DFT results

Q: What does r2SCAN+rVV10 give for CdI2-type VCl2?
A: The largest atomic moment is 2.42 μB, the magnetisation is 0.00 T and the lead of parallel spins over the best other order is -57 meV per magnetic atom.

Task: estimate the r²SCAN result for Ca3Zr2O7 in No. 36.
Answer: energy of formation -3.5 eV per atom

Q: What does r2SCANh give for Hf7TiO16 in No. 1?
A: The net moment is 0.0 μB per atom.

Q: What does r2SCAN+rVV10 give for ScIn2Cl5 in No. 15?
A: The electrons' distance to the next band at their edge is 0.17 eV, the holes' least distance to the next band, among the states near their edge is 0.04 eV, the hole mass in the lightest direction is 0.95 mₑ, the hole mass in the heaviest direction is 5.39 mₑ, the distance from the holes' edge to the other spin's is 0.00 eV and the holes' distance to the next band at their edge is 0.18 eV.

Task: estimate the r²SCAN result for ScMo in No. 129.
Answer: density 5.99 g/cm³, energy above competing phases 19 meV/atom, cohesive energy 4.81 eV/atom and states at Fermi level 0.68 per eV per atom

Task: estimate the GGA-PBEsol result for Sc3InS6 in No. 146 (temperature: 300).
Answer: lattice thermal conductivity along c at 300 K by the Boltzmann equation in PBEsol 2.90 W/(m K)

Task: estimate the r²SCAN result for Na6Hf2O7 in No. 15.
Answer: shear modulus 59 GPa and Young's modulus 144 GPa

Task: estimate the r²SCAN result for a (20-1)-oriented surface of Ca2RuGe2 in No. 12.
Answer: surface energy 0.6 J/m²

Q: What does r²SCAN give for a (10-11)-oriented surface of BaCd2P2 in No. 164?
A: The ionization potential is 3.8 eV.

Q: What does AMSET without the carriers' screening of phonons (r2SCAN's bands fitted to HSE06's, with spin-orbit coupling) give for NaTlTe in No. 129?
A: The share of polar phonons in the pure crystal's scattering of holes at 600 K is 90 %, the ratio of the best axis's peak power factor with holes at 600 K by AMSET to the worst axis's at that doping is 9.0, the peak power factor with holes at 600 K by AMSET along the best axis is 28.1 μW/(cm K²), the conductivity with 10¹⁹ holes per cm³ at 600 K by AMSET is 18 S/cm and the mobility with 10¹⁹ holes per cm³ at 600 K by AMSET is 11 cm²/(V s).

Q: What does r²SCAN give for Ca2BiF in P21/c (temperature: 900, carriers: electrons, doping: 19)?
A: The polar phonon's effective energy is 23 meV and the longitudinal modulus, as AMSET was given it is 74 GPa.

Task: estimate the HSE result for CuInTe2 in I-42d.
Answer: calculated least direct gap 1.02 eV
Experimentally, CuInTe2 (I-42d) has a band gap of 0.97 eV (single crystal, 293 K, absorption edge from transmission and reflection).

Q: What does r²SCAN give for a (10-1)-oriented surface of beta-HfF4?
A: The surface energy is 0.6 J/m².

Task: estimate the HSEsol result for GaAlSb2 in No. 160.
Answer: calculated least direct gap 1.04 eV, calculated band gap with spin-orbit coupling 0.81 eV, density 4.97 g/cm³ and energy above competing phases 3 meV/atom

Q: What does r²SCAN give for a (221)-oriented surface of CaCu3Ga2 in No. 65?
A: The work function is 3.8 eV.

Task: estimate the r²SCAN result for Ba(O2)3 in No. 15.
Answer: energy of formation -0.8 eV per atom